DFT results

## Sn1 Te4 W1 (P2/m), at 4 GPa
r2SCAN+rVV10 results
theoretical band-gap energy: 0.00 eV

## Fe1 W3 (R3̄m)
PET-OMat-S (machine-learned potential) results
compression modulus: 280 GPa

## CdP2 (P21/c)
DFT (r2SCAN) results
theoretical band-gap energy: 0.73 eV
experiment: CdP2 (P43212): band gap = 2.02 eV (single crystal, 293 K)

## Lu4 O12 Ti3 (R3̄), (0001)-plane biaxial strain: -3%, cell clamped out of plane
PBE0 results
theoretical E_g^dir: 5.539 eV

## Ga1 In2 N4 Sc1 (Cm), at 2.5 GPa
DFT (PBEsol) results
remark: doubtful
orientationally averaged effective hole mass (harmonic average): 1.217 m_e

## Be3 Mg1 O4 (Pm)
DFT (PBEsol) results
enthalpy of formation: -2.70 eV/atom

## ordered NiSi₀.₂₅Ge₀.₇₅ (Pm), (001) biaxial strain, ε = -2%
DFT (r2SCAN) results
theoretical band-gap energy: 0.00 eV

## B8 Cr1 Fe1 (P2/m), (001) biaxial strain, ε = -2.4%
DFT (PBEsol) results
theoretical band-gap energy: 0.00 eV

## B2 Ba1 O6 Zr1 (R3̄), (0001) biaxial strain, ε = -1%
DFT (PBEsol) results
mean atomic volume: 12.9 A^3/atom
experiment: unstrained B2 Ba1 O6 Zr1 (R3c): volume = 13.07 Å³/atom (diffraction)

## Ru3IrO8 (P2/m)
GFN1-xTB (tight binding) results
lowest zone-centre optic mode frequency (negative when imaginary): 105.0 cm⁻¹

## Li2 O6 Ti1 W1 (P4/m)
PBE+U results
theoretical E_g^dir: 2.138 eV

## SiO2 (P6322), -1.2% biaxial strain in the (0001) plane
DFT (PBE) results
mean atomic volume: 15.9 A^3/atom
experiment: unstrained SiO2 (P3221): volume = 12.56 Å³/atom (298 K, diffraction)

## In1 Mg10 Tl1 (C2)
DFT (PBE) results
enthalpy of formation: -0.03 eV/atom

## matlockite (PbFCl) (P4/nmm), -4.5% uniaxial strain along [001], other dimensions held
DFT-LDA results
theoretical E_g^dir: 3.293 eV
experiment: unstrained PbFCl (P4/nmm): band gap = 5.2 eV (single crystal, reflection spectroscopy)

## Y2HfSiO7 (Cm)
DFT-LDA results
cell length a: 6.742 Å
lattice parameter b: 9.066 Å
unit cell dimension c: 5.123 Å
ρ_calc: 5.356 g/cm³
mean distance to the closest neighbouring atom: 1.840 Å
cell angle beta (conventional cell): 100.6 °

## Cu3 Ni1 (C2/m), (001) biaxial strain, ε = +1.5%
DFT (PBEsol) results
cell length a: 8.411 Å
lattice parameter b: 2.543 Å
unit cell dimension c: 4.266 Å
ρ_calc: 9.266 g/cm³
mean distance to the closest neighbouring atom: 2.476 Å
shortest Cu–X distance (X in the first shell): 2.470 Å

## ordered In₀.₇₅Ga₀.₂₅N (P6₃mc), (101̄0) biaxial strain, ε = -1%
GFN1-xTB (tight binding) results
mean atomic volume: 15.9 A^3/atom

## Al1 Ga1 In1 N3 (P3m1)
DFT (PBEsol) results
theoretical E_g^dir: 0.736 eV

## Al2 Ba1 Hf1 O6 (P2₁/m)
HSE06@PBE results
theoretical E_g^dir: 4.042 eV

## Al1 Au2 In1 Sb4 (P222)
PET-OMat-S (machine-learned potential) results
remark: without LO-TO splitting
highest Γ-point phonon frequency: 229 cm⁻¹

## S3 Se1 Ti1 Zr1 (P3m1), under uniaxial strain of -1% in the [112̄0] direction
r2SCAN+D3(BJ) results
E_strain: 0.991 meV atom⁻¹
applied uniaxial stress (σ > 0 for tension): -1.305 GPa

## ordered AlSe₀.₅S₀.₅ (P3̄m1)
PET-OMAD-S+D3(BJ) (machine-learned potential) results
lowest zone-centre optic mode frequency (negative when imaginary): 30.24 cm⁻¹

## Au1 Br6 Li1 Ta1 (R3)
rev-vdW-DF2 results
density of states within about 0.2 eV of the Fermi energy: 0.630 states/eV per atom

## Hf3 S2 Se8 V2 (P3m1), under uniaxial strain of +0.8% in the [11̄00] direction
PBE+D3(BJ) results
mean atomic volume: 21.6 A^3/atom